Computed values

* AlCTi2 [R-3m], neutral Ti monovacancy (VTi), 28-atom supercell, referenced to the pure elements: r2SCAN+D3(BJ)-ATM E_f 5.26 eV
* AgIn3S8Sn2 [R3m], substitutional Bi impurity at the Sn site (BiSn) (6-fold site), on 1 of 4 sublattice sites: HSE (remark: doubtful: it includes the strain energy of another functional's geometry) ΔE_sub -0.19 eV
* BaCaFeO6Sr [F-43m], substitutional K impurity at the Ca site (KCa), on 1 of 4 sublattice sites: HSE (remark: doubtful: it includes the strain energy of another functional's geometry) ΔE_sub 3.73 eV
* AgAl9CuPt [P4mm], neutral C at an interstitial site (C_{i}), 48-atom supercell, referenced to the pure elements: SevenNet-l3i5 (machine-learned potential) E_f 0.85 eV
* AgAsFLa, (100) thin film, around 8 Å in thickness, indices relative to the ordered structure's axes, outermost F exchanged for H: r²SCAN work function φ 3.61 eV
* PbCd2Se3 [C2/c], neutral Cd vacancy (site 1 of 2), 36-atom cell, from the pure elements: rev-vdW-DF2 (remark: doubtful: it includes the strain energy of another functional's geometry) E_f 1.71 eV
* HfTi2N3 [P-1], neutral H interstitial, 24-atom cell: BEEF-vdW density of states within about 0.4 eV of the Fermi energy 0.405 states/eV per atom
* HfTe6TiZr [P3m1]: rev-vdW-DF2 density of states within about 0.4 eV of the Fermi energy 0.387 states/eV per atom
* GeSi5 [P2/c]: r²SCAN a 5.477 angstrom, b lattice parameter 5.477 angstrom, unit-cell parameter c 8.659 angstrom
* ordered Ga0.375Al0.625As [Pm], substitutional Si impurity at the Al site (SiAl) (site 2 of 5), on 1 of 10 sublattice sites: PBEsol+D3(BJ) (remark: doubtful: it includes the strain energy of another functional's geometry) ΔE_sub 1.56 eV
* Si4Ta3Ti [Cmc2_1]: r²SCAN computed band gap 0.00 eV
* FIRb, (101) thin film, around 8 Å in thickness, indices relative to the ordered structure's axes, outermost Rb exchanged for Cs: optB88-vdW conduction band minimum below the vacuum level 2.30 eV
* Mo2Nb2S3Se5 [Cm], substitutional As impurity at the Se site (AsSe) (site 1 of 5), on 1 of 15 sublattice sites: r2SCAN+D3(BJ) ΔE_sub 1.56 eV
* B6NP5 [P-62m]: r2SCAN+rVV10 (remark: doubtful: the cell and its end members may not have kept one structure) ΔE_mix vs. P63/mmc BN and P63/mmc BP 156.1 meV per atom
* Ge6Sn [R-3m], neutral Ge monovacancy (VGe) (site 5 of 6), simulation box of 42 atoms: GFN1-xTB (tight binding) density of states within about 0.4 eV of the Fermi energy 0.254 states/eV per atom
* CsO6Te2 [Fd-3m], neutral Te self-interstitial (Te_{i}), simulation box of 36 atoms: r²SCAN largest atomic shift in the host crystal 1.247 angstrom
* HgZn2S3 [P21]: HSE computed band gap 1.83 eV
* PTeU [I4/mmm]: GGA-PBEsol E_form -0.72 eV/atom
* rock-salt YTe [Fm-3m]: HSE average volume per atom 28.9 Å³/atom; vs expt.: volume 28.57 Å³/atom (diffraction)
* MgPtSc, (001) thin film, approximately 8 Å thick, indexed in the unit cell of the ordered structure: r²SCAN computed band gap 0.00 eV
* Ge3Si3Ta2W [C2], neutral Ta monovacancy (VTa), 27-atom supercell, referenced to the pure elements: GGA-PBEsol E_f 2.50 eV
* Ag2BaS2SiTe2 [C2], (1 0 0) face, 7.1-Å-thick slab: r²SCAN conduction band minimum below the vacuum level 3.38 eV
* Co4Ge6Mn [I-42m], (0 0 1) face, 4.3-Å-thick slab: PET-OMat-S (machine-learned potential) surface energy per unit area 1.48 J m⁻²
* As6Ca3HfSc2 [C2/m], (0 1 0) face, 5.9-Å-thick slab: r²SCAN work function φ 4.06 eV
* Ta5Ti [P2_1/m]: HSE (remark: doubtful: it includes the strain energy of another functional's geometry) E_form 0.04 eV/atom
* TaPd [P4/mmm], (101) surface, 11.5 Å film: WC density of states within about 0.2 eV of the Fermi energy 0.992 states/eV per atom
* CoGe4Pd [R-3m], neutral H at an interstitial site (H_{i}), 24-atom supercell, referenced to the pure elements: GGA-PBEsol (remark: doubtful: it relaxed to a cell whose proportions differ from the given one's by over 8%) E_f 0.64 eV
* Ti4Ga5Sn [P4/m]: GGA-PBEsol E_form -0.48 eV/atom
* CoGa2Ru [Fm-3m], neutral Ga monovacancy (VGa), 32-atom supercell, referenced to the pure elements: r2SCAN+rVV10 (remark: doubtful) E_f 3.07 eV
* O3Pb2 [P2_1/c], (0 0 1) face, 14.4-Å-thick slab: HSE computed minimum direct band gap 2.189 eV
* CuAu-type IrNb, substitutional Hf impurity at the Nb site (HfNb), on 1 of 16 sublattice sites: r2SCAN-L (remark: doubtful: it includes the strain energy of another functional's geometry) ΔE_sub -0.64 eV
* LaNRh2Si2 [I4/mmm]: GGA-PBEsol (remark: without LO-TO splitting) highest-frequency Γ mode without LO–TO splitting 981 1/cm